DFT results

beta-InSe, Au_In, 1 out of 16
functional: HSE06+D3(BJ)
theoretical maximum bandgap in the neighbourhood of the Fermi energy: 0.547 eV
theoretical gap between the highest occupied and lowest unoccupied levels: 0.427 eV
experimental value: undoped InSe (P63/mmc): band gap 1.34 eV (single crystal, 17 K, optical absorption edge)

KBi2SbO6 (R3)
functional: HSE06
theoretical maximum bandgap in the neighbourhood of the Fermi energy: 3.809 eV
theoretical gap between the highest occupied and lowest unoccupied levels: 3.809 eV

orthorhombic perovskite LaGaO3, Sc_La, 1 out of 8
functional: PBEsol
theoretical maximum bandgap in the neighbourhood of the Fermi energy: 3.580 eV
theoretical gap between the highest occupied and lowest unoccupied levels: 3.580 eV
experimental value: undoped LaGaO3 (Pnma): band gap 4.4 eV

BaGe3Se4 (Pm), Vac_Se[0] (site 2 of 4), 32 atoms per supercell
functional: optB88-vdW
theoretical maximum bandgap in the neighbourhood of the Fermi energy: 0.614 eV
theoretical gap between the highest occupied and lowest unoccupied levels: 0.216 eV

Ga4BNP4 (Cm), Vac_P[0] (site 1 of 4), 30 atoms per supercell
functional: HISS
theoretical maximum bandgap in the neighbourhood of the Fermi energy: 1.120 eV
theoretical gap between the highest occupied and lowest unoccupied levels: 1.120 eV
cell spin magnetic moment: 1 μ_B
maximum local spin moment: 0.191 μ_B

sodium tantalum oxide NaTaO3 (Cmcm), Vac_O[0] (site 3 of 3), 40 atoms per supercell
functional: HSE06
remark: doubtful: the cells may differ in a second way, such as a distortion that only some of them made, so their differences needn't come from the stated change
theoretical maximum bandgap in the neighbourhood of the Fermi energy: 2.998 eV
experimental value: undoped NaTaO3 (phase not stated): band gap 4.0 eV (powder, NiO-loaded photocatalyst)

ordered Mg0.5Cd0.5Te (P1), Ag_Cd (site 1 of 2), 1 out of 8
functional: HSE06
theoretical maximum bandgap in the neighbourhood of the Fermi energy: 2.201 eV
theoretical gap between the highest occupied and lowest unoccupied levels: 0.000 eV

copper chromium gallium oxide Cu2CrGaO4 (C2/m), Co_Cu, 1 out of 8
functional: DD-r2SCANH
theoretical maximum bandgap in the neighbourhood of the Fermi energy: 1.829 eV
theoretical gap between the highest occupied and lowest unoccupied levels: 1.829 eV
cell spin magnetic moment: 2 μ_B
maximum local spin moment: 2.602 μ_B
experimental value: CuGa0.5Cr0.5O2 (alloy, rhombohedral delafossite, R-3m): band gap 2.86 eV (film, 10 K, UV-Vis transmittance)

lithium niobate-type ZnGeO3, Cu_Zn, 1 out of 8
functional: LDA
theoretical maximum bandgap in the neighbourhood of the Fermi energy: 0.835 eV
theoretical gap between the highest occupied and lowest unoccupied levels: 0.000 eV

Sr4IrO6 (R-3c), Ni substituting for Ir, 1 in 4
functional: CAM-B3LYP
remark: doubtful: the cells may be in different spin or electronic states, so their differences needn't come from the stated change
theoretical maximum bandgap in the neighbourhood of the Fermi energy: 2.051 eV
theoretical gap between the highest occupied and lowest unoccupied levels: 0.000 eV
maximum local spin moment: 0.837 μ_B

ordered CdS0.25Se0.5Te0.25 (R3m)
functional: HSE06
theoretical maximum bandgap in the neighbourhood of the Fermi energy: 0.667 eV
theoretical gap between the highest occupied and lowest unoccupied levels: 0.667 eV

PbCO2Cl (C2/m)
functional: optB86b-vdW
theoretical maximum bandgap in the neighbourhood of the Fermi energy: 3.108 eV
theoretical gap between the highest occupied and lowest unoccupied levels: 3.108 eV